DFT results

According to AM05, HfSi$_7$C$_8$ (space group P3m1) has a hole eff. mass (directional harmonic avg.) of 0.825 m₀. According to SevenNet-0 (machine-learned potential), ZrWC (space group P3m1) has a bulk modulus B of 244 GPa. At the r2SCAN+D3(BJ) level, Mo$_4$S$_3$Se$_4$Te (space group P3m1) shows an effective mass of electrons of 0.56 m₀. At the DFT-r2SCAN level, Ni$_2$FeMo (space group P4/mmm) shows a DOS within ~0.2 eV of E$_F$ of 0.655 states/eV per atom, an average Fermi velocity of 3.954 10⁵ m/s, a spin polarisation near the Fermi level of -12.96 % and a max. atomic spin moment m$_s$ of 3.013 Bohr magnetons. At the PET-OMat-S (machine-learned potential) level, SiGe (space group P-6m2) (remark: without LO-TO splitting) shows a highest-frequency Γ mode without LO–TO splitting of 448 cm-1. Experiment gives Si0.5Ge0.5 (diamond-type random alloy, Fd-3m) a highest zone-centre phonon of 490 cm⁻¹ (film, 300 K, Raman scattering). At the GLLB-SC level, NaCl-type sodium iodide shows a hole eff. mass (directional harmonic avg.) of 0.893 m₀. At the rev-vdW-DF2 level, TaWTe$_4$ (space group P-6m2) shows a D$_{calc}$ of 9.155 g/cm³, a mean nearest-neighbour (NN) spacing of 2.771 Å, a lattice parameter a of 3.618 Å, a cell length c of 14.00 Å and a ⟨d$_{NN}$⟩ (Te site, 3-fold coordination) of 2.771 Å. At the MACE-MPA-0 (machine-learned potential) level, ScInN$_2$ (space group P-3m1) shows a volume of 12.3 Å3/atom. At the DFT-PBEsol level, FeAg3 (space group Pmm2) shows a DOS within ~0.2 eV of E$_F$ of 0.740 states/eV per atom, a spin polarisation near the Fermi level of -65.10 % and a max. atomic spin moment m$_s$ of 2.857 Bohr magnetons. According to SevenNet-0+D3(BJ) (machine-learned potential), Ti3InN (space group Pm-3m) (+2.25% uniaxial strain along [110], other dimensions held) (remark: without LO-TO splitting) has a highest-frequency Γ mode without LO–TO splitting of 323 cm-1. At the DFT-r2SCAN level, YAgGe (space group P-62m) (uniaxially strained by -1% along [11-20]) shows a mean strain normal to the load axis of 0.257 %. According to PET-OMat-S (machine-learned potential), V$_3$InO$_6$ (space group R3) has an elastic stiffness constant C$_{44}$ of 69.44 GPa, a Hill-averaged Poisson ratio of 0.341, a longitudinal wave velocity of the polycrystalline aggregate of 7.176 km/s, an isotropic aggregate V$_S$ of 3.525 km/s and a Debye temperature from elastic constants of 524.8 K. According to r2SCAN+D3(BJ), orthorhombic bismuth sulfide (under biaxial strain of +2.4% in the (001) plane, other dimensions fixed) has a strain energy of 7.195 meV/atom and an average in-plane stress (tensile positive) of 1.854 GPa. At the DFT (LDA) level, InAlP$_2$ (space group Pmc2$_1$) shows a formation energy from the elements of -0.40 eV per atom. At the DFT-PBE level, MnFeCo$_6$ (space group P4/mmm) (+1.6% equibiaxial strain in (110)) (remark: doubtful) shows a net magnetic moment μ of 0.95 Bohr magnetons per atom. At the LDA+SOC level, YGa$_3$ (space group Pm-3m) shows a DOS within ~0.4 eV of E$_F$ of 0.370 states/eV per atom. According to DFT-PBE, a freestanding sheet of W$_3$S$_5$Se (uniaxial ε = +0.75% along the shortest lattice translation) has an effective mass of electrons of 0.30 m₀. At the DFT-PBE level, PdAg$_2$Cu$_3$Sn$_2$ (space group Pm) (uniaxially strained by -1.6% along [100]) (remark: doubtful) shows a strain energy of 0.843 meV/atom. At the BLYP level, ScAl$_3$C$_3$ (space group P6$_3$/mmc) (+2.25% equibiaxial strain in (0001)) (remark: doubtful: the gap is so narrow that the bands may be crossed or inverted) shows a calculated VBM–CBM gap of 0.07 eV. According to DFT-PBE, silicon carbide (SiC) (space group P6$_3$/mmc) has a formation energy from the elements of 0.51 eV per atom. Measurements on SiC (cubic, F-43m) find a formation enthalpy of -66.9 kJ/mol (298 K). According to DFT-r2SCAN, CoAgAl$_2$ (space group P4/mmm) has a DOS within ~0.2 eV of E$_F$ of 0.230 states/eV per atom, an average Fermi velocity of 8.628 10⁵ m/s, a spin polarisation near the Fermi level of 18.08 % and a max. atomic spin moment m$_s$ of 0.776 Bohr magnetons. At the DFT-r2SCAN level, W$_2$MoSi$_6$ (space group C222) (+1.5% equibiaxial strain in (100)) shows a calculated VBM–CBM gap of 0.00 eV. At the DFT-PBEsol level, Tl$_2$SnPbI$_6$ (space group P4/mmm) shows a volume of 46.0 Å3/atom. At the DFT-PBEsol level, cubic CaCoO$_3$ (under 8 GPa pressure) shows a DOS within ~0.2 eV of E$_F$ of 0.649 states/eV per atom, a spin polarisation near the Fermi level of -76.94 % and a max. atomic spin moment m$_s$ of 1.742 Bohr magnetons. According to DFT-PBEsol, FePtPdNi (space group Pmmm) has a net magnetic moment μ of 1.19 Bohr magnetons per atom. At the DFT-PBEsol level, V$_4$NbN$_5$ (space group R-3m) shows a formation energy from the elements of -1.18 eV per atom. At the DFT-r2SCAN level, KScSn$_2$O$_6$ (space group Pmm2) shows a formation energy from the elements of -2.22 eV per atom. According to PET-MAD-S 1.6 (machine-learned potential), Tl$_2$BrI (space group P4/mmm) has a Hill shear modulus of 12.58 GPa, a polycrystalline Young's modulus (Hill) of 31.25 GPa, an elastic stiffness constant C$_{11}$ of 42.01 GPa, an elastic stiffness constant C$_{12}$ of 8.35 GPa, an elastic stiffness constant C$_{13}$ of 10.12 GPa and an elastic stiffness constant C$_{33}$ of 40.49 GPa. At the DFT-PBE level, 2H-ScCuO$_2$ (space group P6$_3$/mmc) shows a volume of 13.1 Å3/atom. Experimentally, ScCuO2 (P63/mmc) has a volume of 12.79 Å³/atom (250 K, diffraction). According to MACE-MPA-0 (machine-learned potential), Co3NiFe4 (space group Im-3m) has a longitudinal wave velocity of the polycrystalline aggregate of 6.228 km/s, an isotropic aggregate V$_S$ of 3.285 km/s and a Debye temperature from elastic constants of 482.1 K. According to DFT-PBEsol, Co$_2$Au (space group P6$_3$/mmc) (under 6 GPa pressure) has a DOS within ~0.2 eV of E$_F$ of 1.528 states/eV per atom, a spin polarisation near the Fermi level of -79.41 % and a max. atomic spin moment m$_s$ of 1.781 Bohr magnetons. According to DFT-r2SCAN, CsCl-type CsI (space group Pm-3m) (at 3 GPa) has a lattice parameter a of 4.372 Å, a D$_{calc}$ of 5.164 g/cm³, a mean nearest-neighbour (NN) spacing of 3.786 Å, a shortest Cs–neighbor distance in the first coordination shell of 3.786 Å, a d$_{max}$ from Cs to its first coordination shell of 3.786 Å and a volumetric strain of -14.93 %. Measurements on CsI (CsCl type, Pm-3m) at ambient pressure find a = 4.55 Å. Measurements on CsI (Pm-3m) at ambient pressure find a density of 4.53 g/cm³.